DFT results

We ran DFT-HSE06 on Cd2TeSe [I-42d] and found that its computed smallest direct gap is 1.41 eV, its computed band gap with SOC is 1.20 eV, its D_calc is 5.60 g/cc and its signed distance to the hull of all other phases (positive above) is 9 meV/atom.

When ZnSrPF [P4/nmm, no. 129] is calculated with DFT-HSE06, the computed smallest direct gap is 1.71 eV and the computed band gap with SOC is 1.69 eV.

We ran DFT-HSE06 on spinel ZnGa2O4 [Fd-3m] and found that its computed smallest direct gap is 4.60 eV, its computed band gap with SOC is 4.38 eV, its D_calc is 6.17 g/cc and its signed distance to the hull of all other phases (positive above) is -51 meV/atom. As measured, ZnGa2O4 (Fd-3m) has a density of 6.1544 g/cm³.

We ran DFT-HSE06 on Zn2SrAs2 [Pnma, no. 62] and found that its computed smallest direct gap is 1.10 eV and its computed band gap with SOC is 1.02 eV.

When Dy2O2(CO3) [Cmcm] is calculated with DFT-HSE06 (remark: 4f levels left out), the computed smallest direct gap is 6.04 eV.

When KGeTaO5 [C2/c, no. 15] is calculated with DFT-HSE06, the computed smallest direct gap is 5.14 eV, the D_calc is 5.61 g/cc and the signed distance to the hull of all other phases (positive above) is 33 meV/atom.

We ran DFT-HSE06 on CaMgGeO4 [Pnma] and found that its computed smallest direct gap is 5.59 eV, its D_calc is 3.71 g/cc and its signed distance to the hull of all other phases (positive above) is -6 meV/atom.

We ran DFT-HSE06 on Bi8La10O27 [P1, no. 1] and found that its computed smallest direct gap is 2.22 eV.

When Sr2RhO3 [Immm] is calculated with DFT-HSE06, the computed smallest direct gap is 1.41 eV.

We ran DFT-HSE06 on Mg2ZnAs2 [P3m1] and found that its computed smallest direct gap is 1.48 eV.

We ran DFT-HSE06 on Tl2S3 [R-3m, no. 166] and found that its computed smallest direct gap is 0.57 eV.

When ordered ZnTe0.8Se0.2 [I-4, no. 82] is calculated with DFT-HSE06, the computed smallest direct gap is 2.29 eV.

We ran DFT-HSE06 on Bi3GaS6 [Cmc21] and found that its computed smallest direct gap is 2.29 eV and its computed band gap with SOC is 1.51 eV.

When CrIn3O6 [Ia-3, no. 206] is calculated with DFT-HSE06, the computed smallest direct gap is 3.25 eV.

When Pd2S3 [Pmmn, no. 59] is calculated with DFT-HSE06, the computed smallest direct gap is 1.17 eV.

When VLi3O4 [Pmn21, no. 31] is calculated with DFT-HSE06, the computed smallest direct gap is 5.80 eV. As measured, VLi3O4 (Pmn21) has an optical gap of 3.87 eV (single crystal, UV-visible transmission edge).

When Ge4SeS3 [P-1] is calculated with DFT-HSE06, the computed smallest direct gap is 1.63 eV and the computed band gap with SOC is 1.62 eV.

We ran DFT-HSE06 on Ag2S2O7 [P-1, no. 2] and found that its computed smallest direct gap is 4.67 eV and its computed band gap with SOC is 4.40 eV.

We ran DFT-HSE06 on K2SrSnTe4 [P21212] and found that its computed smallest direct gap is 1.58 eV and its computed band gap with SOC is 1.50 eV.

We ran DFT-HSE06 on Mo2TaO6 [P42/mnm, no. 136] and found that its computed smallest direct gap is 1.25 eV, its D_calc is 7.45 g/cc and its signed distance to the hull of all other phases (positive above) is 16 meV/atom.

When W2VYO8 [P2/c, no. 13] is calculated with r²SCAN+U, the computed smallest direct gap is 0.82 eV.

We ran DFT-HSE06 on BiAlB2O6 [C2, no. 5] and found that its computed smallest direct gap is 6.01 eV.

When pyrochlore Ru2Lu2O7 is calculated with DFT-HSE06, the computed smallest direct gap is 1.77 eV.

We ran DFT-HSE06 on GaRbTe2 [I4/mcm, no. 140] and found that its computed smallest direct gap is 1.87 eV.

When Ga2MgGeN4 [I-42m, no. 121] is calculated with DFT-HSE06, the computed smallest direct gap is 3.45 eV and the computed band gap with SOC is 3.44 eV.

When SnIn2ZnO6 [Ibca, no. 73] is calculated with DFT-HSE06, the computed smallest direct gap is 2.64 eV and the computed band gap with SOC is 2.64 eV.

We ran DFT-HSE06 on MgHg3S4 [P-43m] and found that its computed smallest direct gap is 1.33 eV, its D_calc is 6.24 g/cc and its signed distance to the hull of all other phases (positive above) is 10 meV/atom.

When Sr3Ga2O6 [R-3] is calculated with DFT-HSE06, the computed smallest direct gap is 4.48 eV and the computed band gap with SOC is 4.46 eV.

When GaCsSe3 [P21/c, no. 14] is calculated with DFT-HSE06, the computed smallest direct gap is 2.80 eV and the computed band gap with SOC is 2.72 eV. When it is measured, the optical gap is 2.17 eV (at an unstated temperature, by diffuse reflectance, on a powder).

When TiY4Si2O9F6 [Cmcm, no. 63] is calculated with DFT-HSE06, the computed smallest direct gap is 4.60 eV.

When Ca2TmGaSe5 [Cmc21] is calculated with DFT-HSE06 (remark: 4f levels left out), the computed smallest direct gap is 2.32 eV.

We ran DFT-HSE06 on Ca2Si5N8 [Cc, no. 9] and found that its computed smallest direct gap is 4.89 eV, its D_calc is 3.07 g/cc and its signed distance to the hull of all other phases (positive above) is -44 meV/atom.